Simulation summary

| Formula | Space group | Case | Functional | Remark | Result | measured |
|---|---|---|---|---|---|---|
| IrMo7 | I4/mmm | - | r²SCAN | - | ΔH_f 0.05 eV atom⁻¹ | - |
| P2SrZn2 | I4/mmm | - | GGA-PBEsol | - | average volume per atom 19.4 Å³ per atom | - |
| AgCl4In | I-4 | at the lattice parameters of NaInCl4 | MS2 | - | theoretical smallest direct gap 2.450 eV | - |
| InIrMgZr | F-43m | - | EV93 | - | effective mass of electrons 1.03 m_0 | - |
| δ-tungsten carbide | - | - | GW (G0W0 from PBEsol) | - | electronic DOS in a window of about ±0.2 eV centered on the Fermi energy 0.117 states/eV per atom | - |
| Ac4SeS3Cl4 | P-43m | - | EV93 | - | ⟨ε_∞⟩ 4.394; long-wavelength index of refraction (isotropic average) 2.096; optical anisotropy Δn (n_e − n_o) 0.000 | - |
| HfMgNiZn | F-43m | - | DFT-LDA | - | lowest zone-centre optic mode frequency (negative when imaginary) 121.6 cm⁻¹ | - |
| WAgGa2 | P4/mmm | - | HSE | doubtful: the cell is unstable against strain in DFT | elastic constant C11 224.8 GPa; elastic constant C12 78.03 GPa; elastic constant C13 117.2 GPa; elastic constant C33 291.4 GPa; elastic constant C44 54.28 GPa | - |
| Lu3GeSe2 | Immm | - | GGA-PBEsol | - | ρ_calc 9.483 g/cm3; mean NN distance 2.769 Å; lattice parameter a 3.979 Å; b lattice parameter 5.586 Å; c-axis length 11.90 Å; average distance from the Lu site to its 6 nearest neighbors 2.805 Å | - |
| InRh2Ti | Fm-3m | - | SG4 | - | lowest zone-centre optic mode frequency (negative when imaginary) 145.2 cm⁻¹ | - |
| CdCu2Se2SiTe2 | Fmm2 | - | PBEsol0 | - | average volume per atom 24.5 Å³ per atom | - |
| manganese ditelluride | P6_3/mmc | - | vdW-DF2 | not the ground state; without LO-TO splitting | highest-frequency Γ mode without LO–TO splitting 194 cm⁻¹ | MnTe2 (Pa-3): highest zone-centre phonon = 183 cm⁻¹ (single crystal, polarised Raman scattering) |
| CsErS2 | R-3m | (0001)-plane biaxial strain: +2.4% | r2SCAN0 | - | net spin moment 0.75 μ_B/atom | - |
| PbSSeSn | R3m | - | PET-MAD-S 1.6 (machine-learned potential) | without LO-TO splitting | highest-frequency Γ mode without LO–TO splitting 177 cm⁻¹ | - |
| Bi2HfMgO6 | R3 | - | HSE | - | ΔH_f -2.24 eV atom⁻¹ | - |
| diamond (carbon) | - | (110)-plane biaxial strain: +3% | PET-OMat-S+D3(BJ) (machine-learned potential) | - | average volume per atom 6.0 Å³ per atom | unstrained C (Fd-3m): volume = 5.67 Å³/atom (323 K, diffraction) |
| Al9Ni2Sr | P6/mmm | - | r²SCAN | - | electronic DOS in a window of about ±0.4 eV centered on the Fermi energy 0.326 states/eV per atom | - |
| SrCaI4 | P2/m | +2% biaxial strain in the (100) plane | r2SCAN+D3(BJ) | - | energy relative to the unstrained structure 3.205 meV atom⁻¹; mean biaxial stress (tension positive) 0.582 GPa | - |
| Hf2GeS4Se2 | Cm | on the lattice of Hf2ZrS4Se2 | HSE06+D3(BJ) | without LO-TO splitting | highest-frequency Γ mode without LO–TO splitting 364 cm⁻¹ | - |
| Al4As3In2N3 | P3m1 | - | optB88-vdW | - | electronic DOS in a window of about ±0.4 eV centered on the Fermi energy 0.096 states/eV per atom | - |
| CuAgCoBr4 | I-4 | -1.5% uniaxial strain along [110] | r²SCAN | - | average volume per atom 27.6 Å³ per atom | - |
| C2Nb2TaW | P3m1 | - | mBEEF | - | theoretical band-gap energy 0.00 eV | - |
| Z-phase CrNTa | - | - | optB88-vdW | - | average volume per atom 11.1 Å³ per atom | - |
| CGeW2 | R3m | - | r²SCAN | - | average volume per atom 13.2 Å³ per atom | - |
| Ta3W2 | C2/m | - | HISS | - | compression modulus 253 GPa | Ta0.6W0.4 (alloy, Im-3m): bulk modulus = 237.9 GPa (298 K, ultrasonic pulse superposition) |
| SrAg2O2 | I41/amd | - | r²SCAN | - | effective mass of electrons 0.87 m_0 | - |
| Ag5Cu | P-3m1 | - | EAM (force field) | without LO-TO splitting | highest-frequency Γ mode without LO–TO splitting 200 cm⁻¹ | - |
| hexagonal cadmium sulfide | - | (11-20)-plane biaxial strain: +0.5% | r²SCAN | - | lattice parameter a 4.177 Å; c-axis length 6.808 Å; ρ_calc 4.689 g/cm3; mean NN distance 2.550 Å; minimum first-shell coordination distance d_min of Cd 2.550 Å; longest Cd bond length in the first coordination shell 2.557 Å | unstrained CdS (P63mc): density = 4.82 g/cm³ (300 K); unstrained CdS (hexagonal, P63mc): a = 4.136, c = 6.713 Å |
| AsCdGaSe | R3m | - | DFT-LDA | - | theoretical band-gap energy 0.22 eV | - |
| V2W | C2/m | - | HSE | - | electronic DOS in a window of about ±0.2 eV centered on the Fermi energy 0.833 states/eV per atom | - |
| ScZrTe | P4/nmm | - | DFT-LDA | doubtful: it includes the strain energy of another functional's geometry | ΔH_f -0.83 eV atom⁻¹ | - |
| Al2InN2P | Cm | - | HSE12s | - | average volume per atom 15.0 Å³ per atom | - |